Simulation summary

When NaCrSe2 in P-3m1 (at 1.5 GPa) is calculated with HSE06, the net magnetization is 0.75 μB per atom. When NaCrSe2 (R-3m) at ambient pressure is measured, the saturation moment per atom is 0.75 μB (single crystal, in a saturating field, 2 K, SQUID magnetometry).